DFT results

According to r²SCAN, MoSi₂C₃ (space group Imm2) has a calculated band gap of 0.00 eV. According to LDA, a neutral vacancy on the nitrogen sublattice (next to 3 Si) in ordered Ge₁.₅Si₁.₅N₄ (space group P31c) (supercell size: 28 atoms) has a maximum spin magnetic moment on a single atom of 0.249 μ_B. According to PBE, InCuAu(001) surface (space group Cmcm) (4.5 Å thin film) has an average nearest-neighbor distance ⟨dNN⟩ of 2.725 Å, a height difference between the highest and lowest nuclei in the film of 2.645 Å and a shortest nearest-neighbor distance of 2.622 Å. According to PBE+D3(BJ), a two-dimensional (2D) nanosheet of monoclinic InSe (3-layer slab) has a calculated band gap of 1.37 eV. In experiments on InSe (gamma, layered, R3m), the optical gap is 1.55 eV (few layers, 4 layers, 300 K, photoluminescence). According to LDA, a two-dimensional (2D) nanosheet of CdCl₂ (space group R-3m) (1 layer thick) has a CBM effective mass of 0.44 mₑ. At the HSE06@PBE level, TaAlO₄(110) surface (space group C2/m) (3.6 Å thin film) shows an IP of 8.57 eV. At the PET-OMat-S (machine-learned potential) level, a two-dimensional (2D) nanosheet of VWSe₃S shows an enthalpy of mixing from the two-dimensional end members WVS₄ and WVSe₄ of the same structure type of 0.822 meV/atom. At the BLYP level, the (101) surface of LaMn2Si2 (space group I4/mmm) (7.4 Å film) shows a work function of 4.05 eV. At the HSE06@PBE level, the (100) surface of beta-GaAlO3 (space group C2/m) (5.9 Å film) shows an IP of 8.18 eV. At the r²SCAN+D4 level, MgCaH₄(100) surface (space group P2₁/m) (11.5 Å thin film) shows an IP of 6.11 eV. According to BLYP, Pb₆S₅Se (space group P2/m) (remark: doubtful: it includes the strain energy of another functional's geometry) has a formation energy from the elements of -0.65 eV per atom. According to LDA, L12 FeNi3 (space group Pm-3m) (remark: doubtful: it includes the strain energy of another functional's geometry) has an alloy formation energy referenced to the Fm-3m phases of iron and nickel of -32.65 meV/atom. At the PBEsol level, GaCl₂ (space group Pnna) shows a volume per atom of 26.5 Å^3/atom. In the lab, it shows a volume of 27.92 Å³/atom (diffraction). At the vdW-DF level, a two-dimensional (2D) nanosheet of ordered InTe₀.₅Se₀.₂₅S₀.₂₅ (space group Pm) (1 layer thick) (remark: doubtful: it includes the strain energy of another functional's geometry) shows a formation energy from the elements of -0.38 eV per atom. According to PBE, t-ZrO₂(100) surface (5.4 Å thin film) has an E_vac − E_CBM of 2.31 eV. Measurements on ZrO2 (phase not stated) find an electron affinity of 2.5 eV. At the PBE level, a tin substitutional on gallium in ordered Ga₀.₄Al₀.₆ (space group C2/m) (1/16 substitution) shows a N(E) within ~0.4 eV of EF of 0.383 states/eV per atom. According to PBE, wurtzite ZnO(10-10) surface (8.5 Å thin film) has an IP of 5.81 eV. As measured, it has an ionisation energy of 7.82 eV ((10-10) face). According to HSEsol, TiHfMgO₅(001) surface (space group C2/m) (10.1 Å thin film) has an IP of 6.80 eV. At the PBEsol level, Ge7Si (space group P3m1) shows an a-axis lattice constant of 3.977 Å and a c lattice constant of 13.05 Å. At the LDA level, an oxygen substitutional on nitrogen (site 3 of 4) in Zr₂Hf₅N₇ (space group Immm) (O doping level: 7.14%) shows an a-axis lattice constant of 3.167 Å, a b lattice parameter of 4.484 Å, a c lattice constant of 22.23 Å, a ⟨dNN⟩ (dopant site, 6-fold coordination) of 2.311 Å and a relative change in volume per atom of 0.068 %. According to PBE, the (001) surface of bcc Fe (space group Im-3m) (12.7 Å film) has a magnetic moment of 2.46 μB/atom. At the LDA level, the (11-20) surface of CuZn (space group R-3m) (7.8 Å film) shows a work function of 4.37 eV. At the r²SCAN level, NiPdGeSi(010) surface (space group P2₁/m) (3.4 Å thin film) shows a N(E) within ~0.2 eV of EF of 0.431 states/eV per atom. According to PBEsol, SnSi₅C₆ (space group Pm) has a formation energy from the elements of -0.03 eV per atom.